Computed values

We ran DFT (PBEsol) on YScAlN$_3$ (space group Imm2) (-3% biaxial strain in the (010) plane) and found that its average volume per atom is 11.0 A^3/atom.

When ordered W$_{0.5}$Mo$_{0.5}$S$_3$ (space group Amm2) is calculated with rVV10, the density of states within about 0.2 eV of the Fermi energy is 0.328 states/eV per atom.

We ran PET-MAD-S 1.6 (machine-learned potential) on PbGe3 (space group P63mc) and found that its C$_{44}$ is 22.33 GPa, its Poisson's ratio from the Hill-averaged bulk and shear moduli is 0.291, its longitudinal sound velocity v$_l$ (polycrystalline) is 3.653 km s⁻¹, its aggregate shear-wave velocity V$_S$ is 1.984 km s⁻¹ and its Θ$_D$ (elastic) is 218.0 K.

When In$_2$Al$_2$GaSb$_5$ (space group C2) is calculated with HSE06@PBE, the theoretical VBM–CBM gap is 1.15 eV.

We ran PET-OMat-S (machine-learned potential) on Pt4GeSi3 (space group Pm) (+1.2% uniaxial strain along [100]) and found that its average volume per atom is 15.7 A^3/atom.

We ran DFT (PBE) on TaNb$_2$C$_3$ (space group P$\bar{6}$m2) and found that its density of states within about 0.4 eV of the Fermi energy is 0.424 states/eV per atom.

When CuCrHfSe$_4$ (space group P2/m) is calculated with DFT (PBE), the net magnetization is 0.43 Bohr magnetons per atom.

When Mg$_3$Bi (space group Pm$\bar{3}$m) is calculated with PET-OMAD-S (machine-learned potential), the formation energy per atom is -0.15 eV/atom.

We ran LAK on ThHg$_2$ (space group P6$_3$/mmc) (-3.6% biaxial strain in the (10-10) plane, other dimensions held) and found that its density of states within about 0.2 eV of the Fermi energy is 0.283 states/eV per atom.

We ran PET-OMAD-S (machine-learned potential) on ZnIn2Se4 (space group I-4) (+0.75% biaxial strain in the (001) plane) and found that its average volume per atom is 26.6 A^3/atom. In the lab, unstrained ZnIn2Se4 (I-4) shows a volume of 26.60 Å³/atom (diffraction).

When ordered Sn$_{0.2}$Si$_{0.8}$C (space group R3m) (+2.25% shear strain between [1-100] and [0001]) is calculated with GFN1-xTB (tight binding), the directional harmonic mean hole mass ⟨1/m$_h$*⟩⁻¹ is 1.156 m₀, the total energy per atom referenced to zero strain is 1.712 meV per atom and the shear stress component is 2.096 GPa.

We ran r2SCAN meta-GGA on SiGeP$_2$O (space group P2$_1$) and found that its electron effective mass is 0.43 m₀.

When α-Ge$_3$N$_4$ is calculated with HSE06@PBE, the theoretical VBM–CBM gap is 3.71 eV.

We ran DFT (PBEsol) on ordered Ta$_{0.5}$Nb$_{0.5}$Sb (space group Imm2) and found that its bulk elastic modulus is 143 GPa.

We ran MACE-MPA-0 (machine-learned potential) on SrAl$_2$HfO$_6$ (space group I$\bar{4}$2m) and found that its average volume per atom is 10.4 A^3/atom.

When Ca$_2$TiRuO$_6$ (space group I4/m) (on the lattice of Sr2TiRuO6) is calculated with r2SCAN meta-GGA, the theoretical VBM–CBM gap is 0.00 eV.

We ran MACE-MPA-0+D3(BJ) (machine-learned potential) on In3GaN4 (space group P63mc) and found that its formation energy per atom is -0.18 eV/atom.

We ran DFT (PBEsol) on MoPt$_2$Si$_3$ (space group Pmc2$_1$) (+1% biaxial strain in the (001) plane) and found that its lattice parameter a is 3.523 Å, its cell parameter along the b axis is 9.236 Å, its c lattice constant is 5.432 Å, its mass per unit volume is 10.72 g/cc, its avg. NN distance r$_{NN}$ is 2.441 Å and its shortest center-to-vertex distance in the Mo coordination polyhedron is 2.535 Å. Measurements on MoPt2Si3 (Pmc21) find a = 3.484, b = 9.151, c = 5.482 Å (293 K, diffraction, on the paper's own axes).

When ordered Si$_{0.5}$Ge$_{2.5}$N$_4$ (space group Pm) (+2.4% uniaxial strain along [010]) is calculated with DFT (PBE), the d$_{max}$ from N to its first coordination shell is 1.886 Å and the mean transverse normal strain is -0.463 %.

We ran CHGNet 0.3.0 (machine-learned potential) on HfZrTi$_2$Ge$_4$Si$_4$ (space group C2) (-1.2% uniaxial strain along [100]) and found that its average volume per atom is 16.4 A^3/atom.

We ran GFN1-xTB (tight binding) on GeSi$_2$ (space group Imma) (at 4.5 GPa) (remark: doubtful: the gap is so narrow that the bands may be inverted) and found that its electron effective mass is 0.37 m₀.

When FeScO3 (space group R32) (on the lattice of FeAlO3) is calculated with HSE06 hybrid DFT, the net magnetization is 0.20 Bohr magnetons per atom.

We ran r2SCAN meta-GGA on Ti$_2$Si$_3$C$_5$ (space group P3m1) and found that its average volume per atom is 11.4 A^3/atom.

We ran DFT (PBEsol) on Al$_7$N$_2$P$_3$As$_2$ (space group Imm2) (remark: doubtful) and found that its directional harmonic mean hole mass ⟨1/m$_h$*⟩⁻¹ is 0.366 m₀.

We ran DFT (PBE) on CuSmBiO₄ (space group I4mm) (+1.6% axial strain in the [100] direction) and found that its c lattice constant is 12.61 Å, its mass per unit volume is 8.227 g/cc, its avg. NN distance r$_{NN}$ is 2.165 Å, its shortest center-to-vertex distance in the Cu coordination polyhedron is 1.955 Å, its d$_{max}$ from Cu to its first coordination shell is 2.002 Å and its mean transverse normal strain is -0.613 %.

When KScO$_2$ (space group I4$_1$/amd) is calculated with r2SCAN meta-GGA (remark: doubtful), the directional harmonic mean hole mass ⟨1/m$_h$*⟩⁻¹ is 2.096 m₀.

We ran rev-vdW-DF2 on ordered Sn$_{0.5}$Ge$_{0.5}$Se (space group R3m) and found that its min. optical phonon freq. at Γ (imag. as negative) is 51.54 cm^-1.

When Gd$_2$CuHgAl$_6$ (space group P4mm) is calculated with PBE+U, the lattice parameter a is 4.205 Å and the c lattice constant is 11.18 Å.

We ran DFT-LDA on MnCo$_2$ (space group P$\bar{3}$m1) (at 7.5 GPa) and found that its dilatation ΔV/V is -2.200 %.

We ran DFT (PBE) on LaScAl$_2$O$_6$ (space group P4/mmm) and found that its average volume per atom is 10.4 A^3/atom.

We ran DFT (PBEsol) on SnSiS4 (space group I-4) (on the lattice of SnGeS4) and found that its theoretical VBM–CBM gap is 2.15 eV.

When wurtzite CdSe (+1.5% biaxial strain in the (0001) plane, other dimensions held) is calculated with DFT (PBEsol), the total energy per atom referenced to zero strain is 4.117 meV per atom and the average in-plane normal stress (+ tensile, − compressive) is 1.679 GPa.